Task: estimate the r2SCAN meta-GGA result for Sn(PO4)(OH)·H2O (#2).
Answer: theoretical least direct gap 4.60 eV

Q: What does r2SCAN meta-GGA give for the hydrogen interstitial in Co3Sn7 intermetallic (#229)?
A: The change of the cell's net moment with one H atom added is 1.06 μB.

Q: What does HSE06 hybrid DFT give for B1 Cd15 Cu8 Hg1 In7 S32 (#1)?
A: The volume is 23.1 Å³ per atom.

Q: What does r2SCAN+rVV10 give for the (11-21) surface of CdZn2Sn3N6 (P31m) (remark: may be polar)?
A: The surface energy is 1.48 J/m².

Q: What does HSE06 hybrid DFT give for HfZrO2Se2 (P21)?
A: The theoretical least direct gap is 3.71 eV.

Task: estimate the PBEsol, at the excited state's structure result for Cs3Y2I9 (C2/c).
Answer: depth of Ce³⁺'s 5d level below the conduction band 0.96 eV

Task: estimate the DFT (PBEsol) result for hafnium niobium carbide (Hf3NbC4) (#194).
Answer: formation energy -0.86 eV per atom

Q: What does r2SCAN meta-GGA give for the (010) surface of MoCoIr2 (Cmcm) (remark: on (010), O next to Ir and Mo, H to Ir)?
A: The energy of H2O's fragments side by side in r2SCAN is -0.80 eV.

Task: estimate the r2SCAN meta-GGA result for CuMnS2 (Cm).
Answer: shear modulus 31 GPa and Young's modulus 81 GPa

Q: What does r2SCAN+rVV10, against HSE06's band edges give for the hydrogen interstitial in rhenium gallium silicide (ReGaSi) (#43)?
A: The formation energy of interstitial H⁺ at the valence-band top is 1.78 eV.

Q: What does r2SCAN meta-GGA give for C3 N1 Ta4 (#221)?
A: The formation energy is -0.77 eV per atom.

Q: What does r2SCAN meta-GGA give for magnesium hafnium titanium nitride (MgHf2TiN4) (#187)?
A: The density is 9.21 g/cm³, the energy above competing phases is 153 meV/atom, the cohesive energy is 6.45 eV/atom and the states at Fermi level is 0.20 per eV per atom.

Task: estimate the HSE06 hybrid DFT result for Ca1 Na6 O16 S4 (#2).
Answer: theoretical band gap 7.36 eV

Q: What does r2SCAN meta-GGA give for Co18 Fe6 Na3 P14 Si1 (#35)?
A: The formation energy is -0.40 eV per atom.

Task: estimate the r2SCAN+rVV10 result for sodium gallium thorium nitride (Na2Ga4Th4N5) (#164).
Answer: bulk modulus 53 GPa

Task: estimate the r2SCAN+rVV10 result for hafnium tin nitride (HfSnN2) (#160).
Answer: theoretical band gap 0.87 eV

Q: What does the study of a defect (r2SCAN+rVV10, against HSE06's band edges) give for a vacancy on the selenium sublattice in lanthanum aluminum selenide (La3Al2Se7) (#143)?
A: The defect's formation energy in mid-gap, under the growth that favours it is 1.26 eV.

Task: estimate the r2SCAN meta-GGA result for K4IrO5 (I4).
Answer: formation energy -1.34 eV per atom

Q: What does r2SCAN meta-GGA give for the (01-15) surface of TiWC2 (R3m)?
A: The surface energy is 2.96 J/m².

Task: estimate the DFT (PBEsol) result for the (010) surface of Sr3Rh4 (Immm).
Answer: surface energy 0.46 J/m²

Task: estimate the r2SCAN meta-GGA result for AgZnAuSiTe4 (I-4).
Answer: volume 29.5 Å³ per atom

Task: estimate the r2SCAN meta-GGA result for NbNi4Pb intermetallic (#129).
Answer: net magnetic moment 0.00 μB per atom

Task: estimate the r2SCAN meta-GGA result for C15 NbCr2 (Fd-3m).
Answer: bulk modulus 243 GPa
Experimentally, it has a bulk modulus of 229.4 GPa (experiment quoted from Chu et al. 1995).

Q: What does r2SCAN meta-GGA give for the (001) surface of ScHfN2 (P4/nmm) (slab: large)?
A: The adsorption energy of H by r2SCAN is -0.52 eV.